Task: estimate the PBE result for daubréelite (FeCr2S4) (-1.5% biaxial strain in the (001) plane, other dimensions held) (remark: not the ground state).
Answer: calculated energy gap 0.00 eV

Q: What does HSEsol give for orthorhombic AuPAsI [No. 25]?
A: The calculated energy gap is 0.00 eV.

Task: estimate the EAM (force field) result for tetragonal CoPdNi2 [No. 119].
Answer: cell volume per atom 12.1 Å3/atom

Task: estimate the PBEsol result for Sr2RuNbO6 [C2/m].
Answer: heat of formation -2.56 eV/atom

Q: What does PBE give for Ba2RuTaO6 [P4/mmm] (+3% biaxial strain in the (001) plane)?
A: The cell volume per atom is 14.3 Å3/atom.

Q: What does MACE-MPA-0 (machine-learned potential) give for PbSi5C6 [P3m1] (remark: without LO-TO splitting)?
A: The highest-frequency Γ mode without LO–TO splitting is 830 cm^-1.

Q: What does PBE give for α-Zr?
A: The lowest ω_opt(Γ) (< 0 if imaginary) is 75.43 cm^-1.

Q: What does vdW-DF-cx give for trigonal InAl2As2Sb [No. 156] (remark: doubtful: the gap is so narrow that the bands may be inverted)?
A: The hole effective mass mh* harmonically averaged over directions is 0.108 m_e.

Q: What does r2SCAN give for monoclinic In4Ga2P3As3 [No. 8] (-1% uniaxial strain along [001])?
A: The largest P–ligand distance in the first coordination shell is 2.583 Å and the average transverse strain is 0.342 %.

Q: What does vdW-DF-cx give for tetragonal Co3Pd [No. 123]?
A: The magnetic moment per atom is 1.33 μ_B/atom.

Q: What does PBEsol give for γ-Ag5Zn8 (-1.5% uniaxial strain along [111])?
A: The cell volume per atom is 15.1 Å3/atom.
Measurements on unstrained Ag5Zn8 (I-43m) find a volume of 15.62 Å³/atom (diffraction).

Q: What does PBEsol give for rhombohedral ErZrC2 [No. 166]?
A: The density of states at the Fermi level is 1.865 states/eV per atom, the average vF is 1.269 10⁵ m/s, the DOS spin polarization near EF is -75.42 % and the highest spin moment of any atom is 2.807 Bohr magnetons.

Task: estimate the PBEsol result for tetragonal NbAs [No. 109] (+2% biaxial strain in the (110) plane).
Answer: lattice strain perpendicular to the (110) planes -0.789 %

Task: estimate the GW (G0W0@PBE) result for cubic KTaO3 [No. 221].
Answer: calculated direct gap Eg,dir 4.045 eV
Measurements on KTaO3 (Pm-3m) find a smallest direct gap of 4.35 eV (single crystal, spectroscopic ellipsometry).

Q: What does GW (G0W0@PBE) give for tetragonal Ge3ZrO8 [No. 115]?
A: The calculated direct gap Eg,dir is 2.993 eV.

Q: What does r²SCANh give for GeSc2Se2Te2 [Imm2]?
A: The calculated energy gap is 1.00 eV.

Q: What does LDA give for hexagonal MnAu3B2C2 [No. 187]?
A: The cell volume per atom is 11.5 Å3/atom.

Q: What does rev-vdW-DF2 give for tetragonal ZrTi3NbN5 [No. 107] (+2.4% biaxial strain in the (001) plane, other dimensions held)?
A: The density of states within about 0.2 eV of the Fermi energy is 0.441 states/eV per atom, the strain energy Es is 24.67 meV atom⁻¹ and the half-trace of the in-plane stress tensor (compression negative) is 14.67 GPa.

Task: estimate the r²SCAN+rVV10 result for PdMoSe4 [P2/m].
Answer: average distance from the Pd site to its 6 nearest neighbors 2.541 Å

Task: estimate the SevenNet-0+D3(BJ) (machine-learned potential) result for In4SnSiO10 [Amm2] (remark: without LO-TO splitting).
Answer: highest-frequency Γ mode without LO–TO splitting 781 cm^-1

Task: estimate the PBE result for LiC [Immm] (-1.5% biaxial strain in the (100) plane).
Answer: cell volume per atom 11.5 Å3/atom
Experiment gives unstrained LiC (Immm) a volume of 11.99 Å³/atom (diffraction).

Q: What does PBEsol give for orthorhombic ordered AlP0.8As0.2 [No. 44] (-1% uniaxial strain along [100])?
A: The lowest ω_opt(Γ) (< 0 if imaginary) is 85.31 cm^-1.

Q: What does PBEsol give for monoclinic NaMnO2 [No. 13] (-1.6% biaxial strain in the (010) plane)?
A: The unit-cell parameter a is 2.787 Å, the length of lattice vector b is 6.352 Å, the cell length c is 5.451 Å, the density is 4.392 g/cc, the mean NN distance is 2.008 Å and the shortest Na–neighbor distance in the first coordination shell is 2.325 Å.
In experiments on unstrained NaMnO2 (β, Pmmn), the density is 4.2 g/cm³.

Task: estimate the PBEsol result for CsCl-type CaPd.
Answer: Hill-averaged Poisson ratio 0.349, isotropic aggregate VP 3.970 km/s, shear sound speed (polycrystalline) 1.914 km/s and θD from the mean sound velocity 232.1 K

Task: estimate the PBE0@PBE result for orthorhombic ordered Ga0.75Al0.25P [No. 25].
Answer: calculated energy gap 2.89 eV

Task: estimate the PBEsol result for tetragonal VMnZn6 [No. 123] (-2.4% biaxial strain in the (001) plane) (remark: doubtful).
Answer: lattice strain perpendicular to the (001) planes 2.351 %

Task: estimate the LDA result for trigonal Cd2BiAsS6 [No. 162] (P-31m order with 33% unlike pairs) (remark: doubtful).
Answer: density of states within about 0.4 eV of the Fermi energy 0.391 states/eV per atom

Q: What does PBEsol give for cubic Ag2NiSn [No. 216]?
A: The unit-cell parameter a is 6.367 Å, the density is 10.12 g/cc and the mean NN distance is 2.757 Å.

Q: What does PBE give for hexagonal Y3Mn8Pb4 [No. 186]?
A: The highest spin moment of any atom is 3.250 Bohr magnetons.

Q: What does PET-OMAD-S (machine-learned potential) give for WMoIrO9 [P4mm]?
A: The lowest ω_opt(Γ) (< 0 if imaginary) is -212.6 cm^-1.

Q: What does LDA give for tetragonal Ga4PBiSb2 [No. 82] (remark: without LO-TO splitting)?
A: The highest-frequency Γ mode without LO–TO splitting is 333 cm^-1.

Q: What does rVV10 give for orthorhombic PdSeS [No. 29] (+1.5% biaxial strain in the (001) plane, other dimensions held)?
A: The mean NN distance is 2.330 Å, the shortest Pd–neighbor distance in the first coordination shell is 2.394 Å and the largest Pd–ligand distance in the first coordination shell is 2.516 Å.